Calculated properties

Sr4Sb2O (space group I4mm), +2.4% biaxial strain in the (001) plane, other dimensions held / DD-RSH-CAM / calculated min. direct gap 2.022 eV
Al₂B₂P₃As (space group P3m1), +1.5% shear strain between [0001] and [11-20] / PET-OMat-S (machine-learned potential) (remark: without LO-TO splitting) / maximum zone-center phonon frequency (no LO-TO splitting) 712 cm⁻¹
GaAlNSb (space group R3m) / HSE06 / average volume per atom 18.2 A^3/atom
NbNi₃ (space group P6₃/mmc) / SCAN / average volume per atom 11.9 A^3/atom; vs experiment: NbNi3 (Pmmn): volume = 12.32 Å³/atom (diffraction)
Hf₃Te₂ (space group I4/mmm) / HSE06+D3(BJ) (remark: without LO-TO splitting) / maximum zone-center phonon frequency (no LO-TO splitting) 180 cm⁻¹
SrCo2Al9 (space group P6/mmm) / PBEsol / lowest ω_opt(Γ) (< 0 if imaginary) 72.48 cm⁻¹
Ag2CuAl (space group P4mm) / r2SCAN+SOC (remark: doubtful: it includes the strain energy of another functional's geometry) / formation energy -0.06 eV atom⁻¹
Sc3Co2Ga (space group P4/mmm), -3.6% uniaxial strain along [001], other dimensions held / optB86b-vdW / magnetic moment 0.12 μB per atom
Au₄Cd₂Sn₃BiSb₂ (space group I-42m) / r2SCAN (remark: doubtful) / DOS within ~0.4 eV of E_F 0.351 states/eV per atom
NbVW₂ (space group P4/mmm) / LAK / DOS within ~0.2 eV of E_F 0.841 states/eV per atom / Fermi-surface average of v_F 5.469 10⁵ m/s
Ga₆P₅As (space group Pmm2) / PET-OMAD-S (machine-learned potential) / orientation-averaged phonon thermal conductivity at 300 K 34.34 W/(m·K) / direction-averaged lattice contribution to the thermal conductivity at 300 K with every element isotopically pure 35.62 W/(m·K)
Ga4BP5 (space group R3m) / LDA / average volume per atom 18.2 A^3/atom
SrO₂ (space group Cmcm), on the lattice of CaO2 / HSE06 (remark: without LO-TO splitting) / maximum zone-center phonon frequency (no LO-TO splitting) 988 cm⁻¹; vs experiment: unstrained SrO2 (I4/mmm): highest zone-centre phonon = 865 cm⁻¹ (powder, Raman)
AlSiCN (space group P3m1), -2.4% uniaxial strain along [11-20], other dimensions held / r2SCAN / mean nearest-neighbour distance 1.833 Å / minimum distance from Al to its nearest neighbors 1.879 Å / d_max from Al to its first coordination shell 1.990 Å
Li₂TiN₂ (space group P-3m1), +2.4% uniaxial strain along [1-100] / LDA+U (remark: without LO-TO splitting) / maximum zone-center phonon frequency (no LO-TO splitting) 689 cm⁻¹
AlNbO4 (space group P2/c), -2% biaxial strain in the (100) plane / r2SCAN / lowest ω_opt(Γ) (< 0 if imaginary) 155.8 cm⁻¹ / mean high-frequency relative permittivity 4.673 / n_avg (long-wavelength limit, mean over directions) 2.162
Nb₄ZnGeC₂ (space group P-6m2) / PBEsol / bulk modulus B_0 186 GPa
PdNi₂ZnCd₂ (space group I4mm) / PBEsol / formation energy -0.16 eV atom⁻¹
RbNaCa2P2 (space group P4mm) / r2SCAN+D4 / m_e* 0.64 m_e
KNa3S2 (space group P-4m2) / DSH / calculated bandgap 4.57 eV
FeInF₆ (space group R-3) / GW (G0W0 from HSE06) (remark: not the ground state) / calculated bandgap 8.30 eV
Mg4Sb2O (space group I4/mmm), on the lattice of Mg4Bi2O / r2SCANh / calculated bandgap 0.87 eV
Ba₂AgP (space group R-3m) / PBEsol (remark: without LO-TO splitting) / maximum zone-center phonon frequency (no LO-TO splitting) 198 cm⁻¹
FrKBr₂ (space group R-3m) / r2SCAN+D3(BJ) / m_e* 0.36 m_e